| Formula | Space group | Case | measured | Theory | Result |
|---|---|---|---|---|---|
| thortveitite (scandium pyrosilicate) | C2/m, monoclinic | +1.2% biaxial strain in the (001) plane | unstrained Sc2Si2O7 (C2/m): volume = 11.47 Å³/atom (diffraction) | PBEsol | mean atomic volume 11.6 Å³ per atom |
| cubic PoS3Sr4 | Pm-3m, cubic | - | - | PBEsol | calculated band-gap energy 1.94 eV |